DFT results

Formula; Space group; Case; Functional; Volume per atom [Å^3/atom]; lab value
BaTeF6; Fdd2; -; r2SCAN meta-GGA; 16.1; volume 16.11 Å³/atom (diffraction)
Y5In3; P63/mcm; -; r2SCAN meta-GGA; 29.4; -
Cd2WS4Br2; Cm; -; r2SCAN+rVV10; 25.0; -
SbIO2F4; P-1; -; r2SCAN+D4; 16.1; -
Ba2OsH6; Fm-3m; -; r2SCAN meta-GGA; 14.5; -
PbV2O6; C2/m; -; r2SCAN+rVV10; 14.5; -
Y2O2(CN2); P-3m1; -; r2SCAN+D4; 13.8; -
Lu2OsPt; Fm-3m; -; r2SCAN meta-GGA; 19.0; -
Na9H4F5; Immm; -; HSE06+D3; 12.1; -
SrGaSi; P-6m2; -; r2SCAN meta-GGA; 23.8; -
KOsInH6; F-43m; -; r2SCAN meta-GGA; 10.2; -
Hf2BeZnB; Amm2; -; r2SCAN meta-GGA; 13.8; -
ordered Na0.5Li0.5Au2; F-43m; -; r2SCAN meta-GGA; 19.6; -
Y2O2Se; P-3m1; -; r2SCAN+rVV10; 17.1; -
AcBiO2Se; Cm; non-spin-polarized; r2SCAN meta-GGA; 21.2; -
Th2AsPo5; Amm2; -; r2SCAN+rVV10; 32.9; -
Mg2Pt3O8; R-3m; -; r2SCAN meta-GGA; 11.7; -
RuRhSb2; Pmc21; -; r2SCAN meta-GGA; 18.5; -
CuAlI4; I-4; -; r2SCAN+rVV10; 35.3; -
Ti2NH; R-3m; -; r2SCAN meta-GGA; 9.4; -
Ni3Be2Si4; P-3m1; -; r2SCAN meta-GGA; 12.0; -
LiRh6Si4; P-6m2; -; r2SCAN meta-GGA; 14.0; -
Cd3Si8C8; P3m1; -; r2SCAN meta-GGA; 12.1; -
KNaSe3; Cmc21; -; DFT (PBE); 28.7; -
InP3; R-3m; -; r2SCAN meta-GGA; 20.4; volume 19.79 Å³/atom (diffraction)
CdBe(SCN)4; P21; -; r2SCAN meta-GGA; 25.4; -
Li4CuCl3; Pm-3m; -; r2SCAN+rVV10; 16.9; -
Ti4C3N; Cmmm; -; r2SCAN meta-GGA; 9.9; -
Zr2Se; Pnnm; -; r2SCAN meta-GGA; 20.3; volume 19.98 Å³/atom (diffraction)
γ′-Cu3Al; -; -; r2SCAN meta-GGA; 12.0; -
LiRh2Zn; Fm-3m; -; r2SCAN meta-GGA; 12.8; -
BaPdO2; Cmcm; -; r2SCAN meta-GGA; 19.0; -